| compound | symmetry | case | theory | remark | result | measured |
|---|---|---|---|---|---|---|
| GaAlSb2 | R3m | (11-20) surface, t_film = 6.5 Å | DFT (PBEsol) | - | average nearest-neighbor distance 2.655 Å; slab thickness between the outermost nuclei 4.904 Å; smallest interatomic separation 2.640 Å | - |
| In2TeSe | R3m | two-dimensional (2D) nanosheet, 3 layers thick | r2SCAN+D3(BJ) | - | computed minimum vertical band gap 0.903 eV | - |
| MnCoPdNi | Pmm2 | (110) surface, t_film = 8.5 Å | BLYP | - | DOS within ~0.2 eV of EF 0.925 states/eV per atom; DOS spin polarization near EF -56.15 %; highest spin moment of any atom 3.775 Bohr magnetons | - |
| Zr2CSn MAX phase | - | Sc_Zr, with 25% scandium | DFT (PBE) | - | DOS within ~0.4 eV of EF 0.369 states/eV per atom | - |
| SrCaO2 | P-6m2 | (11-20) surface, 8.5 Å film | DFT (PBE) | - | valence band maximum below the vacuum level 2.29 eV | - |
| rutile-type RuO2 | - | Sb_Ru, substitution level 1/8 | DFT (PBEsol) | - | a-axis lattice constant 4.497 Å; c lattice constant 3.119 Å; average of the 6 shortest interatomic distances from the doping site 2.018 Å; change in cell volume per atom 2.213 % | - |
| MoReS4 | Cc | sheet, 1 layer | rev-vdW-DF2 | - | E_f -0.66 eV/atom | - |
| Ti2SiGe | Pmmm | Ga_Ge, -1.2% biaxial strain in the (100) plane (indexed on the ordered cell), 1 in 8 | r2SCAN+D3(BJ) | - | DOS within ~0.4 eV of EF 0.564 states/eV per atom | - |
| W4Mo2Ir3Ag3 | Pm | V_Mo^{×} (next to 4 Ag, 4 Ir, 1 Mo and 3 W), supercell size: 24 atoms, reference: pure elements | vdW-DF | doubtful: it includes the strain energy of another functional's geometry | energy of formation 1.24 eV | - |
| Ag2LiCl2Br | P3m1 | (11-20) surface, 5.8 Å film | PBE+D3 | - | electron affinity χ 4.24 eV | - |
| PtNiGeSi | P21 | (100) surface, 9.7 Å film | DFT (PBE) | - | work function 4.66 eV | - |
| CdZnSSe | P3m1 | (11-20) surface, 6.1 Å film | HSE06@PBE | - | computed VBM–CBM gap 2.85 eV | Cd0.5Zn0.5S0.5Se0.5 (wurtzite, P63mc): band gap = 2.45 eV (film, 300 K, optical transmission) |
| Sc2Ni2SnTe | R3m | (11-20) surface, 8.6 Å film | DFT (PBEsol) | - | average nearest-neighbor distance 2.523 Å; slab thickness between the outermost nuclei 6.785 Å; smallest interatomic separation 2.429 Å | - |
| Na2MgSe2 | Ibam | As_Se, substitution level 1/12 | DFT (PBEsol) | - | computed largest energy gap near the Fermi level 1.330 eV; computed energy separation between the highest filled and lowest empty states 0.157 eV | - |
| TaW2MoN4 | Amm2 | - | DFT (PBEsol) | - | E_f -0.64 eV/atom | - |
| MgCu2 | R-3m | Cd substituting for Mg, under -1.5% of biaxial strain in the (111) plane, 1 in 8 | DFT (PBEsol) | - | substitutional energy 0.27 eV | - |